Computed values

Crystal; Space group; Functional; Remark; Result; expt.
tetragonal Na2Al2SiPb; P4mm, #99; PBE; doubtful; average DOS within approximately ±0.2 eV of the Fermi level 0.195 states/eV per atom; -
RhPtAl2; P4/mmm; PET-MAD-S 1.6 (machine-learned potential); -; minimum optical phonon frequency ω_min at the Γ point (imaginary modes negative) 102.2 cm-1; -
rhombohedral Li2GeTeO6; R3, #146; PBE; -; "theoretical density 5.259 g/cm³; mean nearest-neighbour distance 1.928 Å; lattice parameter a 5.061 Å; c-axis length 13.24 Å; average of the 6 shortest interatomic distances from the Ge site 1.933 Å"; a = 4.996, c = 14.335 Å (single crystal, 273 K, single-crystal X-ray diffraction)
tetragonal TmNi4Al8; I4/mmm, #139; PBE; -; "lattice parameter a 8.564 Å; c-axis length 5.081 Å"; -